DFT results

Al3InSc2N6 [P31m], (10-10) surface, film 4.9 angstroms in thickness by LDA (remark: doubtful: it includes the strain energy of another functional's geometry) → specific surface energy 1.9 J/m²
cubic SbNa3 [Fm-3m], (110) surface, 8.0 Å film by AM05 (remark: doubtful: it includes the strain energy of another functional's geometry) → specific surface energy 0.5 J/m²
Si2CGe [R3m], with +0.5% equibiaxial strain parallel to (0001) in the ordered crystal's frame by WC → N(E) within ~0.4 eV of EF 0.207 states/eV per atom
GeSiN2O [Cm], substitutional B on the Si site, site fraction 1/6 by vdW-DF-C09 → net spin magnetic moment per cell 1 μB, max. atomic spin moment ms 0.257 μB
Ru2Si [Pnma], neutral Ru-on-Si antisite, 24-atom cell by GGA-PBEsol → N(E) within ~0.4 eV of EF 0.732 states/eV per atom
Sn2CuAg2Pd3 [Pmm2], substitutional As on the Sn site (site 1 of 2), As doping level: 25% by r²SCAN → N(E) within ~0.4 eV of EF 0.379 states/eV per atom
NiMo [P4/mmm] by GGA-PBE (remark: doubtful: it includes the strain energy of another functional's geometry) → enthalpy of formation 0.0 eV atom⁻¹
LuLa3O6 [Cm], (010) surface, film 3.8 angstroms in thickness by r²SCAN → VBM depth below vacuum 4.3 eV
TiNiGe [Pnma], neutral H interstitial, 24-atom cell by vdW-DF2 → calculated gap between the highest occupied and lowest unoccupied levels 0.000 eV
elemental gallium-I, (010) surface, film 11.6 angstroms in thickness by LDA (remark: doubtful: it includes the strain energy of another functional's geometry) → specific surface energy 1.1 J/m²; vs expt.: Ga (Cmce): mean surface energy = 0.767 J/m² (283 to 293 K)
HfTiTe4, neutral Hf vacancy in a sheet, 36-atom cell by HSE → calculated gap between the highest occupied and lowest unoccupied levels 0.000 eV
Nb3Ta2N5 [C2], (100) surface, film 10.3 angstroms in thickness by PET-OMat-S (machine-learned potential) → specific surface energy 2.7 J/m²
niobia [Pmmn] by GGA-PBEsol → average volume per atom 14 Å³/atom; vs expt.: Nb2O5 (C2/c): volume = 11.91 Å³/atom (diffraction)
MnS [R-3m], neutral Mn vacancy, 28-atom cell by r²SCAN (remark: doubtful: the moment doesn't fit the electron count, so bands are partly filled on this k-mesh) → net spin magnetic moment per cell 3.854 μB, max. atomic spin moment ms 4.239 μB
AuAsP2Se7 [C2], sheet, 1L by PBE+D3(BJ) → electron effective mass m* 0.25 m_e
Al5GaN3As3 [P3m1], substitutional Hg on the Al site (site 5 of 5), Hg doping level: 5% by r²SCAN → a 3.561 angstrom, cell parameter along the c axis 17.66 angstrom, ⟨dNN⟩ (dopant site, 3-fold coordination) 2.445 angstrom, ΔV_atom/V_atom 1.438 %
Zn2Mg2SiGeS8 [C2/m], neutral vacancy on the S sublattice (next to 1 Mg, 1 Si and 2 Zn), relative to the pure elements, supercell of 28 atoms by LDA (remark: doubtful: it includes the strain energy of another functional's geometry) → formation enthalpy 1.3 eV
hexagonal gallium(III) nitride, (10-10) surface, film 11.0 angstroms in thickness by HSE06@PBE → electron affinity 3.7 eV; vs expt.: electron affinity = 4.06 eV ((10-10) face, scanning tunnelling spectroscopy in vacuum)
B4Sb3P [P-43m] by GGA-PBEsol (remark: doubtful) → static dielectric constant ε0 12
SnPb4Te4S [C2/m] by GGA-PBEsol (remark: doubtful: the gap is so narrow that the bands may be inverted) → electron effective mass m* 0.11 m_e
CdPbS2 [R-3m], substitutional In on the Pb site, site fraction 1/7 by rSCAN → calculated largest gap near EF 0.587 eV, calculated gap between the highest occupied and lowest unoccupied levels 0.000 eV
9R-zinc(II) sulfide [R3m], (11-20) surface, film 5.8 angstroms in thickness by RPBE+U (remark: doubtful: it includes the strain energy of another functional's geometry) → specific surface energy 0.3 J/m²
WMo3Se4S2Te2 [Pm] by optB88-vdW → enthalpy of formation -0.6 eV atom⁻¹
AgCoFe2 [Pmmm], (110) surface, film 6.4 angstroms in thickness by GGA-PBE → specific surface energy 1.6 J/m²
CdI2-type ferrous iodide, neutral vacancy on the I sublattice, 24-atom simulation cell, I-rich chemical potentials by PET-OMat-S (machine-learned potential) (remark: doubtful: it includes the strain energy of another functional's geometry) → formation enthalpy 0.5 eV
HfSiSe [P4/nmm], neutral Si vacancy, 24-atom cell, from the pure elements by MACE-MPA-0 (machine-learned potential) (remark: doubtful: it relaxed to a cell whose proportions differ from the given one's by over 8%) → formation enthalpy 2.1 eV
ScInN2 [P2/m], S substituting for N (site 3 of 4), 1 in 12 by GGA-PBEsol → ΔE_sub 1.6 eV
monoclinic Ga2S3 [Cc], (010) surface, 6.3 Å film by PBE0@PBE → calculated smallest valence-to-conduction band gap at the same k-point 3.775 eV; vs expt.: bulk Ga2S3 (Cc): band gap = 3.2 eV
Zn5S4Te [I-4m2] by r²SCAN+D3(BJ) → calculated VBM–CBM gap 1.6 eV
D019 SnTi3, (0001) surface, film 9.4 angstroms in thickness by GGA-PBEsol → specific surface energy 1.7 J/m²
GeSb2S2Te2 [R3m] by rev-vdW-DF2 → average volume per atom 27 Å³/atom
Ti3CN2 [C2/m], neutral vacancy on the Ti sublattice (site 1 of 4), periodic cell with 36 atoms by GGA-PBEsol → N(E) within ~0.4 eV of EF 0.280 states/eV per atom